CdHf3N4 (Pm-3m) | PET-OMAD-S (machine-learned potential) | shear modulus (Hill average): 149.5 GPa | Young's modulus (Hill average): 372.5 GPa | elastic constant C11: 487.9 GPa | elastic constant C12: 122.2 GPa | elastic constant C44: 130.7 GPa | Poisson's ratio (Hill average): 0.246
CdPbAs2 (cadmium lead arsenide) (P-4m2) | LDA | volume: 28.4 Å³/atom
rocksaline MgMoN2 | PET-OMAD-S (machine-learned potential) (remark: without LO-TO splitting) | highest zone-center phonon frequency: 792 cm-1
HfNbC2 (hafnium niobium carbide) (Pmmn) | r2SCAN | volume: 11.8 Å³/atom
Sr3CuAg2As3 (strontium copper silver arsenide) (R32), (10-10) biaxial strain, ε = -2% | HSE12s | density of states within about 0.2 eV of the Fermi level: 0.051 states/eV per atom | energy relative to the unstrained cell: 7.188 meV/atom | mean in-plane stress, positive in tension: -2.430 GPa
TlCu3O2 (P2) | HSE06 | calculated band gap: 1.03 eV
NaAgHgGeSSe3 (P1), +2% (010) biaxial strain, out-of-plane dimension fixed | HSE06 | mean distance to the nearest neighbour: 2.457 Å | shortest distance from S to its first shell of neighbours: 2.238 Å | longest distance from S to its first shell of neighbours: 2.736 Å
Mg2Si2PSb3 (C2) | r2SCAN+rVV10 | formation energy: -0.18 eV/atom
NaZrO3 (sodium zirconium oxide) (C2/m) | r2SCAN | volume: 13.3 Å³/atom
Pd4Ni (C2/m) | HSE06 (remark: doubtful) | net magnetic moment: 0.51 μB/atom
ordered MgSiAs1.5P0.5 (C2) | SCAN+rVV10 | mean electron effective mass: 0.34 m_e
KScO2 (potassium scandium oxide) (P63/mmc) | r2SCAN (remark: doubtful: two programs disagree under PBEsol) | birefringence (extraordinary less ordinary index): -0.163
V-Ni-Pd compound V4NiPd (P2/m) | HSE06 | volume: 12.8 Å³/atom
NaCuMgSnSe4 (I-4) | HISS | volume: 26.7 Å³/atom
cubic SrTiO3, +3.38% shear deformation between [110] and [001] | r2SCAN+D3(BJ)-ATM (remark: without LO-TO splitting) | highest zone-center phonon frequency: 555 cm-1; vs measured: unstrained SrTiO3 (cubic perovskite, Pm-3m): highest zone-centre phonon = 544 cm⁻¹ (single crystal, 300 K, infrared ellipsometry)
BeSe (P-3m1) | M11 | calculated smallest direct gap: 9.500 eV; vs measured: BeSe (zincblende, F-43m): smallest direct gap = 5.5 eV (direct gap at zone centre)
ZrWGe (zirconium tungsten germanide) (P-62m) | PBEsol (remark: doubtful) | resistivity from phonons at 300 K (in the basal plane): 273.4 μΩ cm | resistivity from phonons at 300 K (along c): 97.34 μΩ cm | electron-phonon coupling constant λ: 1.353 | electrons' mean free path at 300 K: 1.014 nm
LuCuSSe (P3m1) | LDA (remark: doubtful: it includes the strain energy of another functional's geometry) | formation energy: -1.30 eV/atom
β-HfMo2O8 (C2/c), +1.5% uniaxial strain along [100] | HSE06 | volume: 13.0 Å³/atom
LaAgSeS (P3m1) | LDA | volume: 25.4 Å³/atom
Nb-Pt-Cu compound NbPtCu4 (F-43m), (110) biaxial strain, ε = -0.8% | MACE-MPA-0 (machine-learned potential) | energy relative to the unstrained cell: 1.694 meV/atom | mean in-plane stress, positive in tension: -2.642 GPa
SbSeS (Cm) | HSE06+D3(BJ) | highest zone-centre vibration of the computed cell: 393.9 cm⁻¹
Cu2MgCl4 (P-42m) | r2SCAN+D3(BJ) | static dielectric constant: 5.7
V-Ni compound VNi8 (I4/mmm) | PBEsol | transverse speed of sound in a polycrystal: 3.380 km/s | elastic Debye temperature: 513.6 K
Ca4TeSI2 (P2/m) | r2SCAN+SOC | volume: 30.1 Å³/atom
Sr2Hf2ZrO8 (strontium hafnium zirconium oxide) (C2/m) | r2SCAN | mean electron effective mass: 1.20 m_e
BaV2F6 (P-31m) | TM (remark: not the ground state) | volume: 16.1 Å³/atom
GdPdSb (F-43m) | r2SCAN (remark: without LO-TO splitting) | highest zone-center phonon frequency: 144 cm-1
FePd (I41/amd), +1% biaxial strain in the (001) plane | OFR2 | volume: 13.5 Å³/atom
Ga4N3Sb (P3m1) | r2SCAN (remark: without LO-TO splitting) | highest zone-center phonon frequency: 702 cm-1
Sc-Ga-Al compound ScGa3Al2 (P-3m1) | PBEsol | lowest optical phonon at the zone centre (negative if imaginary): 86.09 cm⁻¹ | resistivity from phonons at 300 K (in the basal plane): 17.39 μΩ cm | resistivity from phonons at 300 K (along c): 32.78 μΩ cm | electron-phonon coupling constant λ: 0.312 | electrons' mean free path at 300 K: 12.31 nm
HfPt2S6 (hafnium platinum sulfide) (R-3) | HSE06+D3(BJ) | mean electron effective mass: 0.67 m_e